First-principles data

With LDA, we obtain for MgHg2S3 (Immm, #71) (at the lattice parameters of MgCd2S3) a computed band gap of 0.00 eV. With DSH, we obtain for GaAl2N3 (P-3m1) (at 6 GPa) a computed band gap of 5.08 eV. As measured, GaAl2N3 (alloy, P63mc) has a band gap of 4.87 eV (film, optical transmittance and reflectance). With rev-vdW-DF2, we obtain for CaSc2ZrO6 (R3, #146) (applied [11-20]–[0001] shear of +3.6%) a computed band gap of 4.28 eV. With HSE06+D3(BJ), we obtain for NbSe2H (R3m, #160) (at the lattice parameters of NbS2H) a computed band gap of 1.10 eV. Calculations on ordered Cs0.5Li0.5CuBr2 (I222, #23) (uniaxial strain ε = +1% along [100]) with DD-RSH-CAM (remark: doubtful: the differences between the cells may be largely numerical noise or rounding) yield a computed band gap of 5.86 eV. With HSEsol, we obtain for Ti3TaNi2 (Fmm2, #42) a computed band gap of 0.00 eV. Calculations on Zr3IrNi2Zn3 (P-62m) with HSE06 yield a computed band gap of 0.00 eV. With optB86b-vdW, we obtain for Pb4SSe2Te (R3m) (+1.5% biaxial strain in the (11-20) plane) a computed band gap of 0.54 eV. Calculations on HfTaW4 (Cmmm, #65) with HSE06 yield a computed band gap of 0.00 eV. With HSE06, we obtain for Ba2Mg2P2O (I4/mmm, #139) a computed band gap of 1.04 eV. With PBE0, we obtain for ZrPtPb (F-43m, #216) (at the lattice parameters of ZrPtSn) a computed band gap of 1.78 eV. With HSE06+D3(BJ), we obtain for ordered BiSbS0.5Se0.5Te2 (Cm, #8) (uniaxial strain ε = -2% along [001]) a computed band gap of 0.81 eV. Calculations on HfIrSi2 (Pmn21) with HSE12s yield a computed band gap of 0.00 eV. With HSE06, we obtain for SrMg2SbBi (P3m1) a computed band gap of 1.41 eV. With DD-PBE0+SOC, we obtain for SrSc2HfO6 (R-3, #148) a computed band gap of 7.29 eV. With PBEsol+DMFT, we obtain for Ni4AuSn3 (P4/mmm, #123) a computed band gap of 0.00 eV. Calculations on ordered Hg0.8Zn0.2S0.2Se0.8 (R3m, #160) with HSE06 yield a computed band gap of 0.15 eV. With HISS, we obtain for Ti4Rh3Au5 (C2/m, #12) a computed band gap of 0.00 eV. Calculations on Ba2ZrGeO6 (Fm-3m, #225) (at the lattice parameters of Ba2ZrSnO6) with revPBE0 yield a computed band gap of 5.35 eV. Calculations on ZrMo2O8 (C2/c) (+1% uniaxial strain along [100]) with HSE06 yield a computed band gap of 4.36 eV. Calculations on BaPd (P63/mmc) with HSE06 yield a computed band gap of 0.00 eV. With PBE0+SOC, we obtain for Rb2Na4Ag2S3O (Pm) a computed band gap of 3.65 eV. Calculations on Bi2S2Te (C2/m, #12) (uniaxial ε_[100] = +1.5%, ε⊥ = 0) with rVV10 (remark: doubtful: it relaxed to a cell whose proportions differ from the given one's by over 8%) yield a computed band gap of 0.87 eV. Calculations on AgInSe2 (C2/m, #12) with optB88-vdW yield a computed band gap of 0.00 eV. Experimentally, AgInSe2 (I-42d) has a band gap of 1.18 eV.